{"formula": "triclinic Mg₅HgS₂Se₂Te₂", "sg": "P1, No. 1", "xc": "DFT (r2SCAN)", "min. optical phonon freq. at Γ (imag. as negative) [1/cm]": 37.23}
{"formula": "trigonal HgAlSCl", "sg": "P3m1, No. 156", "xc": "DFT (LDA)", "min. optical phonon freq. at Γ (imag. as negative) [1/cm]": 26.44}
{"formula": "rhombohedral PbSc₂HfO₆", "sg": "R3, No. 146", "xc": "MACE-MPA-0 (machine-learned potential)", "ΔHf [eV per atom]": -3.14}
{"formula": "beta-ZrSi", "sg": "Cmcm", "xc": "SOGGA", "mean atomic volume [Å³/atom]": 17.1, "expt.": "volume 17.49 Å³/atom (diffraction)"}
{"formula": "Ba2LaS3", "sg": "P-3m1", "xc": "DFT (LDA)", "density of states within about 0.2 eV of the Fermi energy [states/eV per atom]": 0.316}
{"formula": "orthorhombic AgCu₂PS₄", "sg": "Pmn2₁, No. 31", "case": "+2.4% uniaxial strain along [010], other dimensions held", "xc": "DFT (LDA)", "calculated bandgap [eV]": 0.96}
{"formula": "trigonal Sr₂CaO₃", "sg": "P3̄m1, No. 164", "xc": "hybrid DFT (HSE06)", "calculated bandgap [eV]": 4.83}
{"formula": "triclinic Na₂LiInBr₂Cl₄", "sg": "P1, No. 1", "case": "+1.6% uniaxial strain along [100], other dimensions held", "xc": "DFT (PBEsol)", "min. optical phonon freq. at Γ (imag. as negative) [1/cm]": 49.86, "average ε∞": 2.874, "isotropically averaged refractive index n(λ → ∞)": 1.695}
{"formula": "Nowotny–Juza lithium zinc arsenide", "xc": "DFT (LDA)", "Hill-averaged shear modulus GH [GPa]": 47.48, "modulus of elasticity (Hill average) [GPa]": 115.0, "single-crystal elastic constant C11 [GPa]": 118.6, "single-crystal elastic constant C12 [GPa]": 40.17, "single-crystal elastic constant C44 [GPa]": 53.95}
{"formula": "Al7PSb6", "sg": "I-4m2", "xc": "r2SCAN+SOC", "mean atomic volume [Å³/atom]": 28.0}
{"formula": "orthorhombic BeZn₂SSe₂", "sg": "Imm2, No. 44", "xc": "DFT (PBEsol)", "min. optical phonon freq. at Γ (imag. as negative) [1/cm]": 70.88, "average ε∞": 6.587, "average lattice thermal conductivity at 300 K [W/m-K]": 14.96, "lattice thermal conductivity (κxx + κyy + κzz)/3 at 300 K with one isotope per element [W/m-K]": 15.68, "isotropically averaged refractive index n(λ → ∞)": 2.566}
{"formula": "trigonal ordered Sn₀.₂₅Si₀.₇₅", "sg": "P3m1, No. 156", "case": "at 2 GPa", "xc": "AM05", "mean atomic volume [Å³/atom]": 22.8}
{"formula": "orthorhombic RuPdCuGa", "sg": "Pmmm, No. 47", "xc": "DFT (PBEsol)", "remark": "without LO-TO splitting", "highest phonon wavenumber at q = 0 (without LO–TO splitting) [1/cm]": 267}
{"formula": "tetragonal Ta₂RhSi₂", "sg": "P4/mbm, No. 127", "xc": "hybrid DFT (HSE06)", "density of states within about 0.2 eV of the Fermi energy [states/eV per atom]": 0.419}
{"formula": "Rb2MgGeO4", "sg": "I-4", "xc": "SevenNet-l3i5 (machine-learned potential)", "ΔHf [eV per atom]": -1.99}
{"formula": "CaMgSi2P4", "sg": "I-4", "xc": "PET-OMat-S (machine-learned potential)", "largest normal-mode wavenumber at the simulation cell's Brillouin-zone center [1/cm]": 495.4}
{"formula": "trigonal BaAu₂Te₂", "sg": "P3̄m1, No. 164", "xc": "optPBE-vdW", "ΔHf [eV per atom]": -0.73}
{"formula": "cubic Zr₆Sn₂O", "sg": "Fm3̄m, No. 225", "case": "on the lattice of Ti6Sn2O", "xc": "DFT (r2SCAN)", "density of states within about 0.2 eV of the Fermi energy [states/eV per atom]": 0.953}
{"formula": "cubic K₂NaAs", "sg": "F4̄3m, No. 216", "xc": "DFT (LDA)", "ΔHf [eV per atom]": -0.46}
{"formula": "VSi", "sg": "P213", "xc": "SCAN", "mean atomic volume [Å³/atom]": 13.0}
{"formula": "Au5Cu", "sg": "P4/mmm", "xc": "rVV10", "density of states within about 0.2 eV of the Fermi energy [states/eV per atom]": 0.273}
{"formula": "hexagonal TaTiB₄", "sg": "P6/mmm, No. 191", "xc": "r2SCAN+rVV10", "calculated bandgap [eV]": 0.00}
{"formula": "tetragonal VAu₂", "sg": "I4/mmm, No. 139", "xc": "HISS", "remark": "not the ground state", "density of states within about 0.2 eV of the Fermi energy [states/eV per atom]": 0.288, "near-EF spin polarization [%]": -20.40, "largest atomic spin magnetic moment [μB]": 2.695}
{"formula": "rhombohedral ordered Ge₀.₇Si₀.₃", "sg": "R3m, No. 160", "case": "+1.6% biaxial strain in the (11-20) plane", "xc": "DFT (r2SCAN)", "mean atomic volume [Å³/atom]": 22.5}